DFT results

compound & space group & theory & result & experiment \\
\hline
NH5VSe2O7 & No. 11 & r²SCAN+U shifted to the HSE06 gap & n∞ 1.85; high-frequency relative permittivity 3.42; refractive index at 589 nm 1.88; birefringence Δn at long wavelengths 0.122; birefringence at a wavelength of 589 nm 0.133; Abbe value 37 & - \\
Ce2TlCs3Se6 & No. 12 & r²SCAN+rVV10 shifted to the HSE06 gap & n∞ 2.54; high-frequency relative permittivity 6.48; refractive index at 589 nm 3.03; birefringence Δn at long wavelengths 0.290; birefringence at a wavelength of 589 nm 0.348; direct absorption edge (α = 1 μm⁻¹) 1.39 eV & - \\
Ra2B2O5 & No. 2 & r²SCAN shifted to the HSE06 gap & n∞ 1.70; high-frequency relative permittivity 2.89; refractive index at 589 nm 1.72; birefringence Δn at long wavelengths 0.060; birefringence at a wavelength of 589 nm 0.063; Abbe value 58 & - \\
IrPTe & No. 31 & r²SCAN shifted to the HSE06 gap & n∞ 3.86; high-frequency relative permittivity 14.9; refractive index at 589 nm 4.91; birefringence Δn at long wavelengths 0.206; birefringence at a wavelength of 589 nm 0.868; direct absorption edge (α = 1 μm⁻¹) 1.89 eV & - \\
ScPdZnO4 & No. 15 & r²SCAN shifted to the HSE06 gap & n∞ 2.39; high-frequency relative permittivity 5.71; refractive index at 589 nm 2.79; birefringence Δn at long wavelengths 0.112; birefringence at a wavelength of 589 nm 0.520; direct absorption edge (α = 1 μm⁻¹) 2.17 eV & - \\
UZnSbO6 & No. 163 & r²SCAN+U shifted to the HSE06 gap & n∞ 2.06; high-frequency relative permittivity 4.26; refractive index at 589 nm 2.11; birefringence Δn at long wavelengths 0.000; birefringence at a wavelength of 589 nm 0.003; Abbe value 29 & - \\
SrMnO3 (strontium manganese trioxide) & No. 186 & r²SCAN+U shifted to the HSE06 gap & n∞ 2.15; high-frequency relative permittivity 4.61; refractive index at 589 nm 2.23; birefringence Δn at long wavelengths 0.261; birefringence at a wavelength of 589 nm 0.303; Abbe value 19 & SrMnO3 (cubic perovskite, Pm-3m): electronic permittivity = 7.6 (ceramic, 300 K, infrared reflectivity above the phonon frequencies) \\
LaBiO3 & Pnma & r²SCAN shifted to the HSE06 gap + SOC & n∞ 2.21; high-frequency relative permittivity 4.87; refractive index at 589 nm 2.29; birefringence Δn at long wavelengths 0.091; birefringence at a wavelength of 589 nm 0.105; Abbe value 19 & - \\
PtKCsF6 & No. 163 & r²SCAN shifted to the HSE06 gap & n∞ 1.46; high-frequency relative permittivity 2.15; refractive index at 589 nm 1.48; birefringence Δn at long wavelengths 0.008; birefringence at a wavelength of 589 nm 0.008; Abbe value 55 & - \\
RbCsSe5 & No. 8 & r²SCAN+rVV10 shifted to the HSE06 gap & n∞ 2.82; high-frequency relative permittivity 7.95; refractive index at 589 nm 3.79; birefringence Δn at long wavelengths 0.642; birefringence at a wavelength of 589 nm 1.227; direct absorption edge (α = 1 μm⁻¹) 1.74 eV & - \\
C8H4Cl2N2 & No. 15 & r²SCAN+rVV10 shifted to the HSE06 gap & n∞ 1.94; high-frequency relative permittivity 3.77; refractive index at 589 nm 2.04; birefringence Δn at long wavelengths 0.754; birefringence at a wavelength of 589 nm 0.901; Abbe value 12 & - \\
CsMnAmSe3 & Cmcm & r²SCAN+rVV10 shifted to the HSE06 gap & n∞ 2.46; high-frequency relative permittivity 6.05; refractive index at 589 nm 2.20; birefringence Δn at long wavelengths 0.588; birefringence at a wavelength of 589 nm 0.827; direct absorption edge (α = 1 μm⁻¹) 1.52 eV & - \\
Bi3Sr6P & No. 14 & r²SCAN+rVV10 shifted to the HSE06 gap & n∞ 2.99; high-frequency relative permittivity 8.92; refractive index at 589 nm 3.71; birefringence Δn at long wavelengths 0.080; birefringence at a wavelength of 589 nm 0.317; direct absorption edge (α = 1 μm⁻¹) 1.05 eV & - \\
CuMgAs & No. 62 & r²SCAN shifted to the HSE06 gap & n∞ 3.88; high-frequency relative permittivity 15.0; refractive index at 589 nm 4.72; birefringence Δn at long wavelengths 0.177; birefringence at a wavelength of 589 nm 0.713; direct absorption edge (α = 1 μm⁻¹) 0.62 eV & - \\
C8H14N4O & No. 2 & r²SCAN+rVV10 shifted to the HSE06 gap & n∞ 1.69; high-frequency relative permittivity 2.87; refractive index at 589 nm 1.73; birefringence Δn at long wavelengths 0.371; birefringence at a wavelength of 589 nm 0.442; Abbe value 22 & - \\
(NO)(SO3Cl) & P21/c & r²SCAN+rVV10 shifted to the HSE06 gap & n∞ 1.86; high-frequency relative permittivity 3.44; refractive index at 589 nm 1.96; birefringence Δn at long wavelengths 0.126; birefringence at a wavelength of 589 nm 0.179; Abbe value 9.6 & - \\